First-principles data

SbP3 (R3m) was studied in rev-vdW-DF2, where its calculated band gap equals 0.00 eV.

Within r2SCAN, Cr3Ir (Immm) is found to have a calculated band gap of 0.00 eV. When Cr3Ir (Pm-3n) is measured, the band gap is 0 eV (a metal, no gap).

Within LDA, a (100) film of Rh2AgSn2 (about 11 Å thick (on the ordered crystal's own axes), with Pd for the outermost Rh) is found to have a calculated band gap of 0.00 eV.

ordered Ba0.5Sr0.5O (P-6m2) was studied in r2SCAN+D3(BJ), where its calculated band gap equals 3.15 eV.

TiV3Rh4 (I4/mmm) was studied in r2SCAN, where its calculated band gap equals 0.00 eV.

A (101) slab of Sc4HfNi5 (P4/mmm) (9.2 Å film) was studied in HSE06, where its calculated band gap equals 0.00 eV.

Within r2SCAN-L, TlFeSe2 (C2/m) (remark: not the ground state; doubtful) is found to have a calculated band gap of 0.00 eV. As measured, it has a band gap of 0.68 eV (electrical conductivity vs temperature).

Within HSE06, a (101) slab of TaPt (P4/mmm) (13.8 Å film) is found to have a calculated band gap of 0.00 eV. When bulk TaPt (phase not stated) is measured, the band gap is 0 eV (a metal, no gap).

Within LDA, SnAsSe3 (R3m) is found to have a calculated band gap of 0.00 eV.

MgIn5O8 (F-43m) was studied in vdW-DF3-opt1, where its calculated band gap equals 0.00 eV.

Within HSE06, Ag3ZnIn8 (Pm-3m) is found to have a calculated band gap of 0.00 eV.

Cu2CdSiSe3Te (Cm) was studied in SOGGA, where its calculated band gap equals 0.35 eV.

The (100) surface of SmScO3 (Pnma) (8.6 Å film) was studied in PBEsol, where its calculated band gap equals 0.00 eV. In the lab, SmScO3 (Pnma) shows a band gap of 5.55 eV (film, ellipsometry).

Within HSE06, a (11-20) slab of ZrNiGe (P63mc) (6.1 Å film) is found to have a calculated band gap of 0.00 eV.

Within r2SCAN, a (11-20) slab of Cs4BeP2 (R-3m) (12.0 Å film) is found to have a calculated band gap of 0.90 eV.

Within HISS, a (110) slab of YSc4 (I4/mmm) (4.7 Å film) is found to have a calculated band gap of 0.00 eV.

The (11-20) surface of BaVAsO6 (P312) (7.5 Å film) was studied in HISS, where its calculated band gap equals 4.00 eV.

Within HSE06+D3(BJ), a sheet of AsSeCl (P3m1) (3 layers) is found to have a calculated band gap of 0.00 eV.

Within HISS, a (100) slab of In4GeS3 (Pmmn) (11.1 Å film) is found to have a calculated band gap of 0.00 eV.

Within PBEsol+D3(BJ), a (100) slab of SrCa2Zn2 (Cmmm) (4.4 Å film) is found to have a calculated band gap of 0.00 eV.

Nb4Mo (I4/m) was studied in LDA, where its calculated band gap equals 0.00 eV.

Within HSEsol, a (11-20) slab of LaCrAs2 (R-3m) (8.0 Å film) is found to have a calculated band gap of 0.00 eV.

A (11-20) slab of V2Ru3Ge2 (R3m) (6.2 Å film) was studied in HSE06, where its calculated band gap equals 0.00 eV.

A (010) film of Sc2PtPdGa4 (about 8 Å thick (on the ordered crystal's own axes), with Al for the outermost Ga) was studied in HISS, where its calculated band gap equals 0.00 eV.

A (11-20) slab of BaMgBiH (P3m1) (4.8 Å film) was studied in HISS, where its calculated band gap equals 1.63 eV.

Within r2SCAN, a (10-10) slab of TaWCo4 (P63mc) (8.1 Å film) is found to have a calculated band gap of 0.00 eV.

A (11-20) slab of InAlBP3 (P3m1) (7.4 Å film) was studied in LDA, where its calculated band gap equals 0.83 eV.

Within rev-vdW-DF2, H2HgNBr (Pmma) is found to have a calculated band gap of 2.01 eV.

Cu2SiTe3 (Imm2) was studied in HSE06, where its calculated band gap equals 0.00 eV.

A (010) slab of Hf3Se4 (C2/m) (8.9 Å film) was studied in HSE06, where its calculated band gap equals 0.00 eV.

Within HSE06, a (010) slab of Ba4AuAg2 (C2/m) (12.0 Å film) is found to have a calculated band gap of 0.00 eV.

A (010) slab of CsPdCl3 (Ibam) (13.6 Å film) was studied in HSE06, where its calculated band gap equals 3.25 eV.